{"compound": "As₂BGa", "space_group": "P4̄m2", "method": "DFT-PBEsol", "shear modulus (Hill average) [GPa]": 67.06, "Young's modulus (Hill average) [GPa]": 163.6, "elastic constant C11 [GPa]": 194.0, "elastic constant C12 [GPa]": 29.42, "elastic constant C13 [GPa]": 61.91}
{"compound": "CN₂NbW₂", "space_group": "P6̄m2", "method": "PET-OMat-S (machine-learned potential)", "energy of formation [eV/atom]": -0.6}
{"compound": "B2 MoTa", "method": "PBEsol+SOC", "remark": "doubtful", "mean Fermi velocity [10⁵ m/s]": 8.182}
{"compound": "2H-SiC", "space_group": "P63mc", "system": "+0.5% biaxial strain in the (10-10) plane", "method": "Tersoff (force field)", "energy relative to the unstrained cell [meV/atom]": 0.898, "mean in-plane stress, positive in tension [GPa]": 2.829}
{"compound": "InNaSe₂", "space_group": "R3̄m", "method": "DFT (LDA)", "mean electron mass [m_e]": 0.32}
{"compound": "B1 barium monosulfide", "method": "DFT-PBEsol", "volume [Å³/atom]": 32, "expt.": "volume = 32.58 Å³/atom (diffraction)"}
{"compound": "2H-stannic sulfide", "system": "biaxially strained by -0.75% in the (0001) plane", "method": "DFT (LDA)", "hole mass (harmonic mean over directions) [m_e]": 0.716, "energy relative to the unstrained cell [meV/atom]": 1.215, "mean in-plane stress, positive in tension [GPa]": -1.191}
{"compound": "rock-salt lithium chloride", "space_group": "Fm3̄m", "system": "at 7.5 GPa", "method": "DFT-PBE", "Poisson's ratio (Hill average)": 0.259, "longitudinal speed of sound in a polycrystal [km/s]": 6.685, "transverse speed of sound in a polycrystal [km/s]": 3.815, "elastic Debye temperature [K]": 518.0, "expt.": "LiCl (Fm-3m) at ambient pressure: Poisson's ratio = 0.244 (single crystal, 300 K), transverse speed of sound = 3.06 km/s (at 298 K), Debye temperature = 422 K (calorimetric, limit T to 0 K); LiCl (rock salt, Fm-3m) at ambient pressure: longitudinal speed of sound = 5.256 km/s (295 K, Hill average of measured single-crystal constants, ultrasonic pulse)"}